Simulation summary

Task: estimate the MACE-MPA-0 (machine-learned potential) result for MgSnZn₄O₆ (P3m1) (remark: without LO-TO splitting).
Answer: highest phonon wavenumber at q = 0 (without LO–TO splitting) 554 cm-1

Q: What does DFT-PBEsol give for SnSi₅ (Imm2) (-3% biaxial strain parallel to (001)) (remark: without LO-TO splitting)?
A: The highest phonon wavenumber at q = 0 (without LO–TO splitting) is 516 cm-1.

Task: estimate the PW91 result for rutile manganese(II) fluoride (+3.6% biaxial strain parallel to (001)) (remark: not the ground state; without LO-TO splitting).
Answer: highest phonon wavenumber at q = 0 (without LO–TO splitting) 451 cm-1
When unstrained MnF2 (rutile, P42/mnm) is measured, the highest zone-centre phonon is 476 cm⁻¹ (single crystal, 298 K, B2g, highest Raman-active mode; infrared modes not listed, Raman scattering).

Task: estimate the PET-OMat-S (machine-learned potential) result for Li₂CuBi (Fm3̄m) (remark: without LO-TO splitting).
Answer: highest phonon wavenumber at q = 0 (without LO–TO splitting) 313 cm-1

Q: What does PET-OMat-S (machine-learned potential) give for KNiO₂ (I4̄2d) (remark: without LO-TO splitting)?
A: The highest phonon wavenumber at q = 0 (without LO–TO splitting) is 697 cm-1.

Q: What does SevenNet-0 (machine-learned potential) give for Nb₄AsP₃ (C2) (remark: without LO-TO splitting)?
A: The highest phonon wavenumber at q = 0 (without LO–TO splitting) is 333 cm-1.

Task: estimate the DFT-PBE result for zincblende aluminum nitride (lattice fixed to that of GaN) (remark: without LO-TO splitting).
Answer: highest phonon wavenumber at q = 0 (without LO–TO splitting) 548 cm-1
Experiment gives AlN (F-43m) a highest zone-centre phonon of 646 cm⁻¹ (film, infrared spectroscopic ellipsometry).

Q: What does DFT (LDA) give for an atomically thin sheet of Ge₂SSe (biaxial strain ε_∥ = +4%) (remark: without LO-TO splitting)?
A: The highest phonon wavenumber at q = 0 (without LO–TO splitting) is 324 cm-1.

Q: What does DFT-PBE give for CdZnTe2 (R3m) (on the lattice of HgZnTe2) (remark: without LO-TO splitting)?
A: The highest phonon wavenumber at q = 0 (without LO–TO splitting) is 163 cm-1.

Q: What does DFT (LDA) give for zincblende cadmium oxide (-0.75% biaxial strain parallel to (001)) (remark: without LO-TO splitting)?
A: The highest phonon wavenumber at q = 0 (without LO–TO splitting) is 363 cm-1.
As measured, unstrained CdO (rocksalt, Fm-3m) has a highest zone-centre phonon of 262 cm⁻¹ (infrared measurements).

Task: estimate the PBE+D3(BJ) result for Ti₂CS₂ (I4/mmm) (remark: without LO-TO splitting).
Answer: highest phonon wavenumber at q = 0 (without LO–TO splitting) 584 cm-1

Task: estimate the MACE-MPA-0 (machine-learned potential) result for Cs₃BrI₂ (P4/mmm) (+1.5% biaxial strain in (001), no Poisson relaxation) (remark: without LO-TO splitting).
Answer: highest phonon wavenumber at q = 0 (without LO–TO splitting) 114 cm-1

Task: estimate the GFN1-xTB (tight binding) result for In₅ScN₆ (Cm) (remark: without LO-TO splitting).
Answer: highest phonon wavenumber at q = 0 (without LO–TO splitting) 609 cm-1

Q: What does PET-MAD-S 1.6+D3(BJ) (machine-learned potential) give for CuCl (P4/nmm) (remark: without LO-TO splitting)?
A: The highest phonon wavenumber at q = 0 (without LO–TO splitting) is 258 cm-1.
When CuCl (F-43m) is measured, the highest zone-centre phonon is 166 cm⁻¹ (4.2 K, inelastic neutron scattering).

Task: estimate the DFT-r2SCAN result for Ag3NbS4 (P-43m) (remark: without LO-TO splitting).
Answer: highest phonon wavenumber at q = 0 (without LO–TO splitting) 389 cm-1

Q: What does DFT-PBEsol give for MgZnO₂ (R3m) (+1.2% biaxial strain parallel to (0001)) (remark: without LO-TO splitting)?
A: The highest phonon wavenumber at q = 0 (without LO–TO splitting) is 530 cm-1.

Q: What does MACE-MPA-0 (machine-learned potential) give for Sc2ZnGeO6 (P-6m2) (remark: without LO-TO splitting)?
A: The highest phonon wavenumber at q = 0 (without LO–TO splitting) is 794 cm-1.

Task: estimate the DFT-PBEsol result for YSc₂N₃ (I4/mmm) (+2.4% biaxial strain parallel to (001)) (remark: without LO-TO splitting).
Answer: highest phonon wavenumber at q = 0 (without LO–TO splitting) 597 cm-1

Q: What does DFT-r2SCAN give for Mg₂ZnO₃ (P3̄m1) (+0.8% strain applied along the [0001] axis) (remark: without LO-TO splitting)?
A: The highest phonon wavenumber at q = 0 (without LO–TO splitting) is 632 cm-1.

Task: estimate the PBE+D3 result for KMgH3 (Pm-3m) (remark: without LO-TO splitting).
Answer: highest phonon wavenumber at q = 0 (without LO–TO splitting) 1180 cm-1

Q: What does PET-OMAD-S (machine-learned potential) give for Ti₂TaMoSi₄ (Pmm2) (remark: without LO-TO splitting)?
A: The highest phonon wavenumber at q = 0 (without LO–TO splitting) is 441 cm-1.

Q: What does MACE-MPA-0 (machine-learned potential) give for molybdenum phosphide (I4₁md) (lattice fixed to that of TaP) (remark: without LO-TO splitting)?
A: The highest phonon wavenumber at q = 0 (without LO–TO splitting) is 281 cm-1.
Experimentally, unstrained MoP (P-6m2) has a highest zone-centre phonon of 409 cm⁻¹ (single crystal, Raman at room temperature).

Q: What does SevenNet-0 (machine-learned potential) give for InGaAl₂O₆ (Cm) (-1% biaxial strain parallel to (010)) (remark: without LO-TO splitting)?
A: The highest phonon wavenumber at q = 0 (without LO–TO splitting) is 780 cm-1.

Task: estimate the DFT (LDA) result for Si2CGe (I-42d) (+2% biaxial strain in the (001) plane, other dimensions held) (remark: without LO-TO splitting).
Answer: highest phonon wavenumber at q = 0 (without LO–TO splitting) 680 cm-1

Q: What does DFT-PBEsol give for Be₂RuPt (P4/mmm) (shear strain of +2.4% between the [100] and [001] directions) (remark: without LO-TO splitting)?
A: The highest phonon wavenumber at q = 0 (without LO–TO splitting) is 512 cm-1.

Q: What does PET-MAD-S 1.6 (machine-learned potential) give for InSi2VO8 (I-4m2) (remark: without LO-TO splitting)?
A: The highest phonon wavenumber at q = 0 (without LO–TO splitting) is 1074 cm-1.

Q: What does MACE-MPA-0 (machine-learned potential) give for LaYCr₂O₆ (R3) (remark: without LO-TO splitting)?
A: The highest phonon wavenumber at q = 0 (without LO–TO splitting) is 687 cm-1.

Q: What does GFN1-xTB (tight binding) give for hexagonal close-packed ruthenium (remark: without LO-TO splitting)?
A: The highest phonon wavenumber at q = 0 (without LO–TO splitting) is 201 cm-1.

Task: estimate the DFT-PBE result for antiperovskite Co₃ZnN (remark: without LO-TO splitting).
Answer: highest phonon wavenumber at q = 0 (without LO–TO splitting) 580 cm-1

Task: estimate the DFT-PBEsol result for In₂GaAlS₆ (R3) (remark: without LO-TO splitting).
Answer: highest phonon wavenumber at q = 0 (without LO–TO splitting) 359 cm-1

Task: estimate the PET-OMat-S (machine-learned potential) result for rock-salt TiC (Fm-3m) (at 3 GPa) (remark: without LO-TO splitting).
Answer: highest phonon wavenumber at q = 0 (without LO–TO splitting) 480 cm-1

Task: estimate the DFT-r2SCAN result for zincblende aluminum antimonide (remark: without LO-TO splitting).
Answer: highest phonon wavenumber at q = 0 (without LO–TO splitting) 316 cm-1
When it is measured, the highest zone-centre phonon is 319 cm⁻¹ (infrared reststrahlen reflectivity).